Computed values

At the r²SCAN+SOC level, C1 N3 Nb4 (Fmm2, orthorhombic) shows a volume of 11 Å³ per atom.
According to SCAN+rVV10, CaSrSeTe (R3m) has a volume of 31 Å³ per atom.
According to PET-OMat-S (machine-learned potential), tantalum tungsten niobium carbide (TaWNb2C4) (Pmm2, orthorhombic) has a volume of 11 Å³ per atom.
At the DFT-LDA level, lanthanum indium telluride (LaInTe2) (R3m, rhombohedral) shows a volume of 35 Å³ per atom.
At the DFT (PBEsol) level, intermetallic Ti3Cu (Fm-3m, cubic) shows a volume of 15 Å³ per atom. When Ti3Cu (P4/mmm) is measured, the volume is 15.53 Å³/atom (diffraction).
At the revTPSS level, intermetallic MoRh2Zn (I4/mmm, tetragonal) shows a volume of 14 Å³ per atom.
At the r2SCAN meta-GGA level, intermetallic Ag3Sn (Pm-3m, cubic) shows a volume of 19 Å³ per atom. Measurements on Ag3Sn (Pmmn) find a volume of 18.49 Å³/atom (diffraction).
According to SevenNet-l3i5 (machine-learned potential), cesium hexafluorogermanate (Fm-3m, cubic) has a volume of 22 Å³ per atom. When it is measured, the volume is 20.18 Å³/atom (diffraction).
At the HSE06 hybrid DFT level, CaCo2Ge2 (Fmmm) shows a volume of 16 Å³ per atom.
At the GFN1-xTB (tight binding) level, PtTiNb2S8 (P3m1) (+1.2% biaxial strain in the (0001) plane) (remark: doubtful: it relaxed to a cell whose proportions differ from the given one's by over 8%) shows a volume of 16 Å³ per atom.
At the vdW-DF-cx level, ordered Mg0.2Cd0.6Hg0.2Se0.2Te0.8 (Cm, monoclinic) shows a volume of 33 Å³ per atom.
According to B1WC, beryllium lead sulfide (BePbS2) (Pmc2_1, orthorhombic) has a volume of 22 Å³ per atom.
According to LAK, half-Heusler MgPtSb (F-43m, cubic) (ε_biax = +0.5% in the (110) plane) has a volume of 21 Å³ per atom.
According to PET-OMAD-S (machine-learned potential), ordered Zn0.25Hg0.75S0.25Se0.5Te0.25 (Pmm2, orthorhombic) has a volume of 27 Å³ per atom.
At the DFT (PBEsol) level, manganese zinc cobalt selenide (MnZn2CoSe4) (P-42m, tetragonal) (remark: doubtful) shows a volume of 21 Å³ per atom.
At the HSE06 hybrid DFT level, Hf1 N1 S1 Ti1 (R3m, rhombohedral) shows a volume of 13 Å³ per atom.
According to DFT (PBEsol), silver calcium lead chloride (Ag2CaPbCl6) (R3, rhombohedral) has a volume of 26 Å³ per atom.
According to OFR2, yttrium gold germanide (YAu2Ge2) (I4/mmm, tetragonal) has a volume of 19 Å³ per atom.
According to HSE06 hybrid DFT, Cr3Si-type V3Pt (uniaxial [110] strain of +0.75%) has a volume of 14 Å³ per atom. Experimentally, unstrained V3Pt (Pm-3n) has a volume of 13.95 Å³/atom (diffraction).
At the DFT (PBEsol) level, Mg3Cd3Se2Te4 (P3m1) (+1% biaxial strain in the (0001) plane) shows a volume of 32 Å³ per atom.
At the r²SCAN+SOC level, intermetallic Ti3Ag (Pm-3n, cubic) (ε_biax = -3% in the (001) plane) shows a volume of 16 Å³ per atom. As measured, unstrained Ti3Ag (P4/mmm) has a volume of 17.31 Å³/atom (diffraction).
At the OFR2 level, intermetallic Ta2WTi (Fm-3m, cubic) shows a volume of 17 Å³ per atom.
At the PET-OMat-S (machine-learned potential) level, Ir7Ga (Fm-3m) shows a volume of 15 Å³ per atom.
At the r2SCAN meta-GGA level, K2YScTe4 (P2/m) shows a volume of 34 Å³ per atom.